Simulation summary

Formula & Symmetry & Case & Functional & Remark & Volume [Å3/atom] & observed \\
\hline
1T-titanium(IV) sulfide & - & - & r²SCAN+D3(BJ) & - & 19.0 & volume = 19.14 Å³/atom (diffraction) \\
TiPtGe & P63mc & - & PET-OMAD-S (machine-learned potential) & - & 15.9 & - \\
double perovskite strontium aluminum tantalate & Fm-3m, #225 & - & PET-OMat-S (machine-learned potential) & - & 12.1 & - \\
Ba$_2$LiAuAs$_2$ (barium lithium gold arsenide) & P-6m2, #187 & +1% (10-10) biaxial strain & r2SCAN & - & 27.8 & - \\
titanium mononitride (TiN) & P6$_3$/mmc, #194 & starting from the P63/mmc structure & PBEsol & - & 10.9 & TiN (Fm-3m): volume = 9.51 Å³/atom (diffraction) \\
boron phosphide (BP) & P6$_3$/mmc, #194 & at p = 2 GPa & GFN1-xTB (tight binding) & doubtful: it relaxed to a cell whose proportions differ from the given one's by over 8% & 10.5 & BP (F-43m) at ambient pressure: volume = 11.68 Å³/atom (diffraction) \\
MgCdS$_2$ (magnesium cadmium sulfide) & Pmmn, #59 & - & PBEsol & - & 18.6 & - \\
Pd3InC & Pm-3m & - & WC & - & 14.3 & - \\